Simulation summary

formula; symmetry; case; functional; remark; result; experiment
Ca7Mg4PtO12; P3m1; -; PBE0; -; magnetic moment per atom 0.00 μB/atom; -
InN; F-43m; -; r2SCAN; -; "density ρ 6.85 g/cm^3; energy relative to the most stable decomposition products 13 meV atom⁻¹; cohesive energy (E_coh) 3.68 eV atom⁻¹; density of states at the Fermi level 0.00 per eV per atom"; "density 6.97 g/cm³ (cubic, X-ray); InN (P63mc): cohesive energy 3.86 eV per atom (heats of formation)"
La4MgMo2O12; P-1; -; r2SCAN+U; -; average volume per atom 12.6 Å³ per atom; -
ZnMnO3; R3c; -; r2SCAN; -; magnetic moment per atom 0.00 μB/atom; -
Ta2Nb2Pd; Fmmm; -; r2SCAN; -; magnetic moment per atom 0.00 μB/atom; -
Rb2SrV4O12; P4/nbm; -; r2SCAN+U; -; "G 23 GPa; Young's modulus of elasticity 59 GPa"; -
Cu2ZnSiSeS3; Pc; -; r2SCAN; -; average volume per atom 18.7 Å³ per atom; -
Mn7C3; Pnma; -; r2SCAN; -; magnetic moment per atom 0.00 μB/atom; -
ZrMnP; Pnma; -; r2SCAN; -; "G 111 GPa; Young's modulus of elasticity 271 GPa"; -
Gd2Zn17(02-21) slab; R-3m; -; r2SCAN; -; surface formation energy 1.33 J/m2; -
Ba2PrRuO6; C2/m; -; HSE06; 4f levels left out; calculated Eg^dir 2.48 eV; -
lithium niobate-type magnesium metagermanate; -; -; HSE06; -; calculated Eg^dir 4.71 eV; MgGeO3 (Pbca): optical gap 5.68 eV (polycrystal, 295 K, diffuse reflectance)
Hg4Te2SeS; I-42m; -; r2SCAN+rVV10; -; contribution of {001} to the surface area of the equilibrium crystal shape (ECS) 11.3 %; -
iridarsenite (iridium diarsenide); P2_1/c; -; a search for surface states (r2SCAN+rVV10); may differ on a face or cut of like energy; "calculated extent of unoccupied surface states into the band gap 0.59 eV; calculated extent of occupied surface states into the band gap 0.00 eV; calculated part of the energy gap Eg taken up by surface states 0.59 eV"; -
perovskite potassium metatantalate; -; non-spin-polarized; r2SCAN+rVV10; -; E_f -2.99 eV atom⁻¹; KTaO3 (perovskite, Pm-3m): formation enthalpy -1408 kJ/mol (powder, calorimetry)
Mn3Al4; I4/mmm; -; revTPSS; -; E_f -0.20 eV atom⁻¹; -
Ca2W3O8; Cm; -; r2SCAN+U (on a learned potential's structures, which DFT didn't relax again where its forces were small, with any size correction from that potential's own relaxations); here with no correction for the supercell's size; diffusion barrier of oxygen vacancies along the easiest route 1.50 eV; -
BaTi4O9 (BT4); Pmmn; -; r2SCAN; -; "elongation ratio of the Wulff shape 1.06; degree of flatness of the equilibrium particle shape 1.41; fractional area of the dominant set of symmetry-equivalent faces on the Wulff polyhedron 42 %; weighted surface energy γ̄ (Wulff shape) 0.828 J/m2; formation energy of a 5 nm nanoparticle -3.280 eV atom⁻¹; sphericity Ψ of the equilibrium particle shape 0.85"; -
Zr3SnO8; P1; -; r2SCAN; without LO-TO splitting; highest optical phonon frequency at Γ 752 cm⁻¹; -
Sc2BiTe(10-10) slab; P6_3/mmc; -; r2SCAN+rVV10; -; E_vac − EF 4.02 eV; -
YPt2B(0001) slab; P6_222; -; r2SCAN; -; surface formation energy 1.83 J/m2; -
antiperovskite Ba3SnO(210) slab; Pm-3m; -; r2SCAN+rVV10; -; surface formation energy 0.78 J/m2; -
Ba3Tc2O8; R-3m; -; r2SCAN; -; magnetic moment per atom 0.00 μB/atom; -
FeB2; Pnma; -; HSE06; -; calculated Eg^dir 1.41 eV; -